Within rMS-RPBEl, Na2SnF6 (P-31m) is found to have a calculated smallest valence-to-conduction band gap at the same k-point of 5.739 eV. Within PET-OMat-S (machine-learned potential), rhombohedral ordered Cd0.6Zn0.4Se0.4Te0.6 (R3m) is found to have a frequency of the lowest Γ-point optical mode (negative values denote imaginary frequencies) of 23.33 1/cm. Rh4AlGaSi4 (C2/m) was studied in PET-MAD-S 1.6 (machine-learned potential), where its Voigt–Reuss–Hill shear modulus equals 64.46 GPa, its modulus of elasticity (Hill average) equals 171.7 GPa, its maximum phonon frequency at Γ (simulation cell) equals 410.8 1/cm, its excess enthalpy over a mechanical mixture of P-3m1 Rh2AlSi2 and P-3m1 Rh2GaSi2 equals 1.061 meV per atom, its Poisson's ratio (Hill) equals 0.332 and its aggregate compressional wave velocity VP equals 5.981 km s⁻¹. ε-bismuth sesquioxide (+1.5% biaxial strain parallel to (100)) was studied in HSE06, where its atomic volume equals 19 A^3/atom. When unstrained Bi2O3 (Pccn) is measured, the volume is 17.62 Å³/atom (293 K, diffraction). Ta2CrFe (Fm-3m) was studied in MACE-MPA-0 (machine-learned potential), where its E_f equals -0.1 eV/atom. monoclinic Be2MgS3 (Cc) was studied in r2SCAN, where its theoretical density equals 2.272 g/cm^3, its ⟨dNN⟩ equals 2.160 angstrom, its length of lattice vector a equals 6.265 angstrom, its lattice parameter b equals 10.98 angstrom, its lattice parameter c equals 6.204 angstrom and its interaxial angle β in the conventional cell equals 108.3 °. rhombohedral ordered PbSe0.5Te0.5 (R-3m) (under biaxial strain of +3% in the (0001) plane, other dimensions fixed) was studied in HISS+SOC, where its calculated smallest valence-to-conduction band gap at the same k-point equals 0.367 eV, its strain energy per atom equals 18.00 meV per atom and its mean in-plane stress (negative in compression) equals 2.869 GPa. Measurements on unstrained PbSe0.5Te0.5 (alloy, Fm-3m) find a band gap of 0.3 eV (300 K, optical gap). rock salt lead monotelluride (Fm-3m) (uniaxially strained by +2.25% along [110], zero transverse strain) was studied in N12, where its strain energy per atom equals 3.455 meV per atom and its stress along the uniaxial loading direction (positive for tension) equals 1.499 GPa. Within TASK, Cd4SnS5 (I4/mmm) (on the lattice of Pb4SnS5) is found to have a N(E) within ~0.2 eV of EF of 0.043 states/eV per atom. Within r2SCAN, monoclinic AgCsAsCl6 (C2) (under uniaxial strain of +0.5% in the [001] direction) (remark: doubtful: the average over energy may be far from the value at the Fermi level itself, and can even change the other way) is found to have a N(E) within ~0.2 eV of EF of 0.581 states/eV per atom. Within Hartree-Fock, tetragonal hafnium monosulfide (I41md) is found to have an atomic volume of 18 A^3/atom. Within MACE-MPA-0 (machine-learned potential), orthorhombic ordered Ga0.25Al0.75P0.75Sb0.25 (Amm2) (remark: without LO-TO splitting) is found to have an ω_max(Γ) of 398 1/cm. cubic ZnWTi2 (Fm-3m) was studied in LDA, where its E_f equals -0.1 eV/atom. orthorhombic Ni2HfMg (Cmmm) was studied in r2SCAN+rVV10, where its N(E) within ~0.4 eV of EF equals 0.600 states/eV per atom. Within PBEsol, monoclinic AuCsTe2Se (C2/c) is found to have an incompressibility of 16 GPa. Within vdW-DF, tetragonal Ga2Ir2La (I4/mmm) (remark: without LO-TO splitting) is found to have an ω_max(Γ) of 235 1/cm. Within PBEsol, tetragonal Ge2Si (I41/amd) is found to have a calculated smallest valence-to-conduction band gap at the same k-point of 0.455 eV. Zr2GaC (R3m) was studied in PBEsol, where its N(E) within ~0.2 eV of EF equals 0.376 states/eV per atom, its ⟨vF⟩ equals 4.595 10⁵ m/s, its Voigt–Reuss–Hill shear modulus equals 88.04 GPa, its modulus of elasticity (Hill average) equals 216.6 GPa, its c11 equals 273.5 GPa and its c12 equals 76.37 GPa. Within r2SCAN, orthorhombic barium monosilicide (Cmcm) is found to have a theoretical density of 4.345 g/cm^3, a ⟨dNN⟩ of 2.956 angstrom, a length of lattice vector a of 5.067 angstrom, a lattice parameter b of 12.03 angstrom, a lattice parameter c of 4.149 angstrom and a ⟨dNN⟩ (Ba site, 7-fold coordination) of 3.465 angstrom. As measured, BaSi (Cmcm) has a density of 4.433 g/cm³ (X-ray) and a = 5.028, b = 11.929, c = 4.131 Å (diffraction, on the paper's own axes). Within HISS, orthorhombic ordered Mg0.2Cd0.4Zn0.4Se (Imm2) is found to have a calculated smallest valence-to-conduction band gap at the same k-point of 2.522 eV. Within PBEsol, tetragonal Sr2SbBr (I41/amd) is found to have an incompressibility of 28 GPa. orthorhombic PtK2P2 (Cmcm) was studied in optPBE-vdW (remark: without LO-TO splitting), where its ω_max(Γ) equals 470 1/cm. Within DD-r2SCANH, CdZn2SSe2 (I-4m2) (on the lattice of MgZn2SSe2) is found to have a calculated Eg of 2.5 eV. Within HSE06, tetragonal Cu2NdGe2 (I4/mmm) is found to have an atomic volume of 18 A^3/atom.